Computed values

Within GGA-PBEsol, Ti3GaAl2 intermetallic in No. 65 (remark: without LO-TO splitting) is found to have a highest phonon wavenumber at q = 0 (without LO–TO splitting) of 330 1/cm.

Within SOGGA11, SrSn5 intermetallic in No. 191 (remark: without LO-TO splitting) is found to have a highest phonon wavenumber at q = 0 (without LO–TO splitting) of 138 1/cm.

Within GGA-PBEsol, Ti3N4 in C2/m (remark: without LO-TO splitting) is found to have a highest phonon wavenumber at q = 0 (without LO–TO splitting) of 769 1/cm.

VSTe in No. 156 (fixed SnSTe cell) was studied in rVV10 (remark: without LO-TO splitting), where its highest phonon wavenumber at q = 0 (without LO–TO splitting) equals 245 1/cm.

akimotoite (MgSiO3) in No. 148 (uniaxial [1-100] strain of +1.5%, laterally clamped) was studied in GGA-PBEsol (remark: without LO-TO splitting), where its highest phonon wavenumber at q = 0 (without LO–TO splitting) equals 764 1/cm. When unstrained MgSiO3 (R-3) is measured, the highest zone-centre phonon is 802 cm⁻¹ (powder, 293 K, Raman spectroscopy).

Within PET-OMAD-S (machine-learned potential), TiNbCN in No. 123 (fixed ZrNbCN cell) (remark: without LO-TO splitting) is found to have a highest phonon wavenumber at q = 0 (without LO–TO splitting) of 510 1/cm.

Within SevenNet-l3i5 (machine-learned potential), CoBiS in Pmn21 (+2.25% biaxial strain in the (010) plane, other dimensions held) (remark: without LO-TO splitting) is found to have a highest phonon wavenumber at q = 0 (without LO–TO splitting) of 236 1/cm.

Within r²SCAN, the francium zinc antimonide Fr4ZnSb2 in No. 166 (remark: without LO-TO splitting) is found to have a highest phonon wavenumber at q = 0 (without LO–TO splitting) of 277 1/cm.

VNb2W3 intermetallic in No. 123 was studied in HSE (remark: without LO-TO splitting), where its highest phonon wavenumber at q = 0 (without LO–TO splitting) equals 314 1/cm.

Within r²SCAN, ScIrGa2 intermetallic in No. 63 (under 1.5 GPa pressure) (remark: without LO-TO splitting) is found to have a highest phonon wavenumber at q = 0 (without LO–TO splitting) of 237 1/cm.

Within HSE, ZnBr3 in C2 (on the lattice of CdBr3) (remark: doubtful: it relaxed to a cell whose proportions differ from the given one's by over 8%; without LO-TO splitting) is found to have a highest phonon wavenumber at q = 0 (without LO–TO splitting) of 217 1/cm.

hexagonal-diamond Ge was studied in GFN1-xTB (tight binding) (remark: without LO-TO splitting), where its highest phonon wavenumber at q = 0 (without LO–TO splitting) equals 232 1/cm. In the lab, it shows a highest zone-centre phonon of 299 cm⁻¹ (4-layer polytype, powder, Raman).

Within PET-OMAD-S (machine-learned potential), CaAgBi in F-43m (remark: without LO-TO splitting) is found to have a highest phonon wavenumber at q = 0 (without LO–TO splitting) of 170 1/cm.

the cadmium bromide CdBr2 in No. 156 was studied in HSE06+D3(BJ) (remark: without LO-TO splitting), where its highest phonon wavenumber at q = 0 (without LO–TO splitting) equals 187 1/cm.

ScAgZnAl intermetallic in No. 216 ((001)-plane biaxial strain: +2%) was studied in HSE (remark: without LO-TO splitting), where its highest phonon wavenumber at q = 0 (without LO–TO splitting) equals 248 1/cm.

Within GGA-PBEsol, Hf3ZrCN3 in No. 156 (remark: without LO-TO splitting) is found to have a highest phonon wavenumber at q = 0 (without LO–TO splitting) of 701 1/cm.

Within GGA-PBEsol, Be5Zr intermetallic in No. 191 (remark: without LO-TO splitting) is found to have a highest phonon wavenumber at q = 0 (without LO–TO splitting) of 702 1/cm.

Within HSE, Ni2AuGa in P4/mmm (-2.4% biaxial strain in the (001) plane) (remark: without LO-TO splitting) is found to have a highest phonon wavenumber at q = 0 (without LO–TO splitting) of 247 1/cm.

alpha-B ((0001)-plane biaxial strain: -2.4%) was studied in r2SCAN+D4 (remark: without LO-TO splitting), where its highest phonon wavenumber at q = 0 (without LO–TO splitting) equals 1233 1/cm.

Within GGA-PBEsol, ordered Mg0.5Zn0.5O in No. 166 (remark: without LO-TO splitting) is found to have a highest phonon wavenumber at q = 0 (without LO–TO splitting) of 533 1/cm.

Within GFN1-xTB (tight binding), the lead telluride PbTe in No. 194 (uniaxially strained by +0.8% along [11-20]) (remark: without LO-TO splitting) is found to have a highest phonon wavenumber at q = 0 (without LO–TO splitting) of 162 1/cm. In the lab, unstrained PbTe (rocksalt, Fm-3m) shows a highest zone-centre phonon of 25.81 cm⁻¹ (single crystal, 100 K, inelastic neutron scattering).

Within r2SCAN+D3(BJ), Al2Se2ClBr in Cm (on the lattice of Al2Te2ClBr) (remark: without LO-TO splitting) is found to have a highest phonon wavenumber at q = 0 (without LO–TO splitting) of 546 1/cm.

Cs3OI in No. 221 was studied in DFT-LDA (remark: without LO-TO splitting), where its highest phonon wavenumber at q = 0 (without LO–TO splitting) equals 82 1/cm.

VCu3 intermetallic in No. 225 was studied in GGA-PBEsol (remark: without LO-TO splitting), where its highest phonon wavenumber at q = 0 (without LO–TO splitting) equals 264 1/cm.